Simulation summary

formula & symmetry & system & theory & cell volume per atom [Å3/atom] & experiment \\
\hline
tetragonal Na$_{2}$O & I4$_{1}$/amd & - & r2SCAN meta-GGA & 15.2 & Na2O (Fm-3m): volume = 14.25 Å³/atom (diffraction) \\
ZnTaNbSb3 & I212121 & - & r2SCAN meta-GGA & 20.2 & - \\
cubic CuV$_{3}$ & Pm$\bar{3}$m & - & PET-OMAD-S (machine-learned potential) & 12.5 & - \\
trigonal Bi$_{3}$NiCo$_{2}$La$_{9}$ & P$\bar{3}$m1 & -2.4% uniaxial strain parallel to [1$\bar{1}$00] & PET-MAD-S 1.6 (machine-learned potential) & 30.0 & - \\
cubic GaNb$_{15}$ & Pm$\bar{3}$m & - & GFN1-xTB (tight binding) & 18.1 & - \\
monoclinic MnCdSe$_{2}$ & Cm & ε$_{biax}$ = -1.6% in the (001) plane & DFT (PBEsol) & 25.4 & - \\
Ti2NbWC3 & Cm & (001) in-plane biaxial strain of +2.4% & DFT (PBEsol) & 11.8 & - \\
rhombohedral Al$_{4}$AgCo$_{2}$Ir & R$\bar{3}$m & - & DFT-LDA & 12.6 & - \\
tetragonal HgSr$_{2}$Ge & P4/mmm & 33% unlike-species pairs, P4/mmm ordering & PET-OMAD-S (machine-learned potential) & 28.6 & - \\
rhombohedral ZnAu$_{2}$PdY$_{4}$ & R$\bar{3}$m & +2% uniaxial strain parallel to [11$\bar{2}$0] & PET-OMat-S (machine-learned potential) & 23.0 & - \\
tetragonal ZnPd$_{3}$Y$_{2}$Si$_{4}$ & P$\bar{4}$m2 & ε$_{biax}$ = -2% in the (001) plane & DFT (PBEsol) & 16.6 & - \\
TiIrCuIn & F-43m & -1.6% biaxial strain in the (111) plane & r2SCAN meta-GGA & 15.3 & - \\